Calculated properties

Calculations on In3Al2P3As2 (Imm2) with PET-MAD-S 1.6 (machine-learned potential) yield an enthalpy of formation of -0.48 eV per atom.

Calculations on a sheet of BiSbTe3 (+0.8% biaxial strain in its plane) with HSEsol yield a calculated energy band gap of 1.05 eV.

Calculations on ordered Mg$_{0.5}$Hg$_{0.5}$S (P-4m2) (in the CdHgS$_2$ lattice) with r²SCAN yield a reciprocal of the direction-averaged inverse hole effective mass of 0.406 m_0.

With GGA-PBEsol, we obtain for Mn$_4$Na$_4$PAs$_3$ (Pmm2) (ferromagnetically ordered) an a of 3.768 Å, a b of 7.548 Å, a cell length c of 7.245 Å, a mass density of 4.572 g cm⁻³ and a mean NN distance of 2.518 Å.

Calculations on RhCo$_3$ (R-3m) with GGA-PBE yield an enthalpy of formation of 0.07 eV per atom.

With GGA-PBEsol, we obtain for MnP-type PtSi (-3% (001) biaxial strain) a calculated energy band gap of 0.00 eV. As measured, unstrained PtSi (B31, Pnma) has a band gap of 0 eV (a metal, no gap).

With GGA-PBE, we obtain for ZrAu$_2$PbSe$_4$ (Imm2) a density of states within about 0.2 eV of the Fermi energy of 0.241 states/eV per atom.

With GGA-PBEsol, we obtain for ZrSi$_2$O$_6$ (C222) an effective mass of electrons of 0.69 m_0.

With PET-OMAD-S (machine-learned potential), we obtain for SnCdTi$_4$C$_2$ (P-6m2) (-1.2% (0001) biaxial strain) a strain energy per atom of 3.871 meV/atom and an average in-plane normal stress (+ tensile, − compressive) of -3.620 GPa.

With GGA-PBEsol, we obtain for BaSrTi2O6 (Pm) (at 1.5 GPa) (remark: doubtful) a reciprocal of the direction-averaged inverse hole effective mass of 1.163 m_0.

Calculations on CoPt$_2$CrO$_4$ (C2/m) with SevenNet-0 (machine-learned potential) (remark: doubtful: it relaxed to a cell whose proportions differ from the given one's by over 8%; without LO-TO splitting) yield a maximum zone-center phonon frequency (no LO-TO splitting) of 654 cm^-1.

With r²SCAN, we obtain for Ru4Ir3 (R-3m) a density of states within about 0.2 eV of the Fermi energy of 0.883 states/eV per atom.

With PET-OMat-S (machine-learned potential), we obtain for KTiSSe (Pmm2) an atomic volume of 31.1 Å³ per atom.

With MACE-MPA-0 (machine-learned potential), we obtain for Cd$_2$MgS$_2$Se (P3m1) (-1.6% (11-20) biaxial strain) a lowest ω$_{opt}$(Γ) (< 0 if imaginary) of 27.97 cm^-1.

With r²SCAN, we obtain for Pd2CoNiO4 (C2/m) a density of states within about 0.2 eV of the Fermi energy of 0.354 states/eV per atom, a spin polarisation in the vicinity of the Fermi level of 71.47 % and a maximum atom-resolved spin moment of 1.095 Bohr magnetons.

With r²SCAN, we obtain for NbTa$_6$C$_7$ (Immm) (biaxially strained by +2% in the (010) plane, cell otherwise fixed) (remark: doubtful) a strain energy per atom of 23.20 meV/atom.

With optB88-vdW, we obtain for P$_4$Te$_3$ (R-3m) a calculated energy band gap of 0.00 eV.

With RPBE, we obtain for Cu$_3$Co (Pmm2) a density of states within about 0.2 eV of the Fermi energy of 0.831 states/eV per atom, a spin polarisation in the vicinity of the Fermi level of -56.21 % and a maximum atom-resolved spin moment of 1.470 Bohr magnetons.

With LAK, we obtain for TaSi$_5$C$_3$Ge$_3$ (Cm) (remark: doubtful: it includes the strain energy of another functional's geometry) an enthalpy of formation of 0.29 eV per atom.

Calculations on Ta3SbSe10 (P4mm) with GGA-PBE yield an enthalpy of formation of -0.14 eV per atom.

Calculations on SnSi$_2$N$_4$ (Imma) with GFN1-xTB (tight binding) (remark: without LO-TO splitting) yield a maximum zone-center phonon frequency (no LO-TO splitting) of 792 cm^-1.

Calculations on Ni4SiGe3 (Pm) (+2% biaxial strain in the (001) plane) with GGA-PBE yield an atomic volume of 13.6 Å³ per atom.

With PET-OMat-S (machine-learned potential), we obtain for Sn$_5$SiGe$_6$ (P31m) (+2% (0001) biaxial strain) a strain energy per atom of 8.051 meV/atom and an average in-plane normal stress (+ tensile, − compressive) of 2.128 GPa.

Calculations on rutile GeO$_2$ (P4$_2$/mnm) with GW (G₀W₀@PBE) yield a calculated energy band gap of 3.63 eV. As measured, it has a band gap of 4.68 eV (rutile, 10 K, optical absorption).